Computed values

lithium protactinium arsenide (Li2PaAs2) [P-3m1] / r²SCAN / formation energy -1.02 eV/atom
LiMg2PS [P3m1] / r²SCAN / formation energy -1.11 eV/atom
K2Al2Sb2O7 [P-3m1] / HSE06 / theoretical least direct gap 4.74 eV
As2O3 [P21212] / r²SCAN+D4 / formation energy -1.25 eV/atom; vs experiment: As2O3 (claudetite, P21/c): formation enthalpy = -655.67 kJ/mol (298.15 K)
SrCuIO6 [P2/m] / r²SCAN / net magnetic moment 0.00 μB/atom
gadolinium manganese germanide (GdMnGe) [Pnma] / r²SCAN / density 7.70 g/cm³ / energy above competing phases 6 meV/atom / cohesive energy 4.37 eV/atom / states at Fermi level 0.43 per eV per atom
VO2(R) / r²SCAN / volume 9.7 Å³/atom; vs experiment: volume = 9.77 Å³/atom (diffraction)
nickel copper phosphide (Ni5CuP) [P4/mmm] / GGA-PBE / volume 11.5 Å³/atom
LiCON [Pca2_1] / HSE06 / theoretical band gap 7.91 eV
γ-Ba4Ta2O9 [P6_3/m] / r²SCAN / energy given off on taking up solid Si 1.34 eV per Si atom / mass that the first step takes up as Si 5.9 %
actinium niobium oxide (AcNbO4) [I4_1/a] / HSE06 / net magnetic moment 0.00 μB/atom
AgMg2AlS4 [I-4] / r²SCAN / density 2.95 g/cm³ / energy above competing phases 23 meV/atom / cohesive energy 3.98 eV/atom